First-principles data

1. Mg2SiTe4 in I-42m, no. 121, Sb_Te defect, 1 out of 20: WC (remark: doubtful: it includes the strain energy of another functional's geometry) substitution energy 1.59 eV
2. TiIrPt(10-10) slab in P6_3/mmc, no. 194, film thickness 11.3 Å: HSE03+SOC (remark: doubtful: it includes the strain energy of another functional's geometry) surface energy per unit area 2.15 J m⁻²
3. MgHg2ZnS4 in R3m, (11-20) surface, 8.0 Å film: r2SCAN electron affinity χ 4.29 eV
4. CaMgYZn(110) slab in F-43m, no. 216, film thickness 7.8 Å: SevenNet-l3i5 (machine-learned potential) surface energy per unit area 0.48 J m⁻²
5. TaRh2Ni(100) slab in I4/mmm, no. 139, film thickness 7.7 Å: r2SCAN mean distance to the closest neighbouring atom 2.582 Å, extent of the slab's atomic coordinates along the surface normal 5.856 Å, minimum interatomic distance 2.538 Å
6. Co2ZnAl3 in P4/mmm, no. 123: PBEsol E_form -0.38 eV atom⁻¹
7. Sc2Zr3N4 in P-3m1: LDA (remark: doubtful: it includes the strain energy of another functional's geometry) E_form -2.09 eV atom⁻¹
8. ytterbium nickel borocarbide in I4/mmm, no. 139: HSE06 calculated E_gap 0.00 eV [experiment: band gap = 0 eV (a metal, no gap)]
9. BaCuSi in P4/nmm, (100) surface, 10.4 Å film: rev-vdW-DF2 N(E) within ~0.2 eV of E_F 0.467 states/eV per atom
10. YPt3As(100) slab in I4mm, no. 107, film thickness 4.0 Å: HISS (remark: doubtful) N(E) within ~0.2 eV of E_F 0.490 states/eV per atom
11. Ag2Al2SO3 in C2: PBEsol mass density 5.084 g/cm3, mean distance to the closest neighbouring atom 1.984 Å, a-axis lattice constant 9.526 Å, unit-cell edge length b 4.939 Å, cell length c 5.499 Å, β angle of the conventional unit cell 118.0 deg
12. Bi3SbTe2(010) slab in C2/c, no. 15, film thickness 13.9 Å: HSE06 N(E) within ~0.2 eV of E_F 0.417 states/eV per atom
13. CaRh2Ge2(100) slab in P4/nmm, no. 129, film thickness 6.3 Å: r2SCAN surface energy per unit area 1.23 J m⁻²
14. Hg3PbTe4 in Pm-3m, no. 221: PBEsol θ_D^el 146.5 K
15. CoPtNi2Al4 in I4/mmm, no. 139, neutral Co_Pt defect, 32-atom simulation cell: LDA N(E) within ~0.4 eV of E_F 0.581 states/eV per atom, spin polarization near the Fermi level -1.95 %, net spin magnetization integrated over the cell 0.934 Bohr magnetons, maximum local spin moment 0.176 Bohr magnetons
16. AuAg14Bi in Amm2, no. 38, neutral O_i defect, 32-atom simulation cell: r2SCAN N(E) within ~0.4 eV of E_F 0.275 states/eV per atom
17. W5Mo7 in P2/m, no. 10, neutral W_Mo defect (site 4 of 4), 24-atom simulation cell: r2SCAN average outward relaxation of the first-neighbor shell around the defect 0.002 Å, greatest distance moved by any host atom 0.003 Å
18. Pb4SnS5(110) slab in I4/m, no. 87, film thickness 6.6 Å: PBEsol calculated smallest valence-to-conduction band gap at the same k-point 0.812 eV
19. CoGa3 in P42/mnm, (100) surface, 15.5 Å film: PBEsol mean distance to the closest neighbouring atom 2.351 Å, extent of the slab's atomic coordinates along the surface normal 14.25 Å, minimum interatomic distance 2.293 Å
20. Hf2AlC MAX phase(11-20) slab in P6_3/mmc, no. 194, film thickness 8.1 Å: r2SCAN N(E) within ~0.2 eV of E_F 0.633 states/eV per atom
21. MgI2 in P3m1: r2SCAN+D4 calculated largest energy gap near the Fermi level 4.095 eV, calculated highest occupied to lowest unoccupied eigenvalue gap 4.095 eV
22. TaPd in P4/nmm, no. 129: r2SCAN+rVV10 N(E) within ~0.4 eV of E_F 0.555 states/eV per atom
23. Nb3MoCo8 in P3m1, no. 156, Cu_Co defect (site 4 of 4), Cu doping level: 12.5%: PBEsol N(E) within ~0.4 eV of E_F 1.473 states/eV per atom, net spin magnetization integrated over the cell 0.000 Bohr magnetons, maximum local spin moment 0.000 Bohr magnetons
24. TiIrCuAl in F-43m, no. 216, neutral Cu_Al defect, 32-atom simulation cell: HSE06 N(E) within ~0.4 eV of E_F 0.537 states/eV per atom
25. Ti3Cu4In in P4/mmm, no. 123, neutral V_In defect, 32-atom supercell, elemental reference states: r2SCAN defect formation enthalpy ΔH_f 2.34 eV
26. LiZrPdAl in F-43m: r2SCAN a-axis lattice constant 6.339 Å
27. CaNi8 in I4/mmm, neutral O interstitial, 27-atom cell: HSE03 net spin magnetization integrated over the cell 17.64 Bohr magnetons, maximum local spin moment 0.992 Bohr magnetons
28. ZnIn2S2Se2 in P1, no. 1, As_Se defect (site 2 of 2), 1 out of 10: LDA calculated highest occupied to lowest unoccupied eigenvalue gap 0.270 eV
29. Sc3ZnAl3Ge2 in P31m, no. 157, Sn_Ge defect, 1 out of 6: r2SCAN substitution energy 0.80 eV
30. zinc tetracyanoborate, neutral V_C defect (site 2 of 2) in a sheet, 19-atom simulation cell: r2SCAN (remark: doubtful: two programs disagree under PBEsol) maximum local spin moment 1.273 Bohr magnetons
31. IrIn(010) slab in C2/m, no. 12, film thickness 6.7 Å: r2SCAN+SOC work function φ 4.71 eV
32. YBiV2O8 in I-4m2, no. 119: LDA calculated E_gap 2.79 eV [experiment: Bi0.5Y0.5VO4 (alloy, I41/amd): band gap = 2.7 eV (diffuse reflectance onset)]